Simulation summary

2H-AlP (112̄0), film 7.7 angstroms in thickness; WC; calculated bandgap: 1.8 eV [measured: bulk AlP (zincblende, F-43m): band gap 2.45 eV (298 K, indirect)]
cuprite (Cu₂O), (1 1 1) face, film 9.8 angstroms in thickness; PBE (remark: doubtful: it includes the strain energy of another functional's geometry); γ_surf: 0.7 J m-2
trigonal In₂GaSb₃ [P3m1, trigonal], neutral V_In center (site 2 of 2), 24 atoms per supercell, pure elements as reference; r²SCAN; formation energy E_f: 2.7 eV
tetragonal SrAu₂O₄ [I4₁/a, tetragonal], neutral Oᵢ center, 28 atoms per supercell, pure elements as reference; r²SCAN (remark: doubtful: it includes the strain energy of another functional's geometry); formation energy E_f: 1.7 eV
orthorhombic Al₄AsP₂Sb [Amm2, orthorhombic]; PBE (remark: doubtful); average high-frequency dielectric constant: 9.638; mean long-wavelength refractive index: 3.105
orthorhombic ZrTiGe₂Si₂ (1 1 0) [F222, orthorhombic], film 6.6 angstroms in thickness; PBE; average nearest-neighbor distance: 2.534 Å; slab thickness d between the centres of the outermost atoms: 6.232 Å; smallest interatomic separation: 2.453 Å
orthorhombic WHf₃Se₈ [Pmm2, orthorhombic], Br_Se center (site 2 of 4), 1 in every 16 substituted; optB88-vdW (remark: doubtful: it includes the strain energy of another functional's geometry); substitution energy: -0.7 eV
hcp Zn (0001) [P6₃/mmc, hexagonal], film 16.8 angstroms in thickness; PBEsol; work function Φ: 4.3 eV [measured: work function 4.26 eV ((0001) face, photoelectric)]
hexagonal Li₃Bi (101̄0) [P6₃/mmc, hexagonal], film 8.3 angstroms in thickness; PBE; IP: 3.6 eV [measured: Li3Bi (Fm-3m): ionisation energy 3.6 eV (photoemissive threshold)]
cubic LiMg₃Ag₄ [Im3̄m, cubic], Al_Li center, 1 in every 4 substituted; r²SCAN; near-Fermi-level density of states (DOS, window half-width ≈ 0.4 eV): 0.290 states/eV per atom
CoNi₂, (0001) surface slab, thickness ≈ 12 Å, indexed as {111} in the underlying cubic cell, Ru substituted for the outermost Ni; PBEsol; total magnetic moment per atom: 0.6 μB/atom
Ga2Al2NP3 [Cm]; GFN1-xTB (tight binding); volume: 19 Å^3/atom
W2SSe2Te [Cm]; rev-vdW-DF2; volume: 21 Å^3/atom
vysotskite (PdS) [P42/m], neutral Pd vacancy (site 1 of 3), 32-atom cell, Pd-rich; r²SCAN (remark: doubtful: it includes the strain energy of another functional's geometry); formation energy E_f: 2.7 eV
α-GeSe; rev-vdW-DF2; cell parameter a: 11.02 Å; lattice parameter b: 3.888 Å; unit-cell parameter c: 4.404 Å; crystallographic density D_x: 5.334 g/cm^3; average nearest-neighbor distance: 2.588 Å; mean interlayer spacing ⟨d⟩: 5.511 Å [measured: a = 10.818, b = 3.833, c = 4.388 Å (powder XRD, on the paper's own axes), density 5.6 g/cm³]
CoNiAl2 [P4/mmm], (110) surface, 4.1 Å film; LDA; near-Fermi-level density of states (DOS, window half-width ≈ 0.2 eV): 0.797 states/eV per atom; maximum spin magnetic moment on a single atom: 0.000 μ_B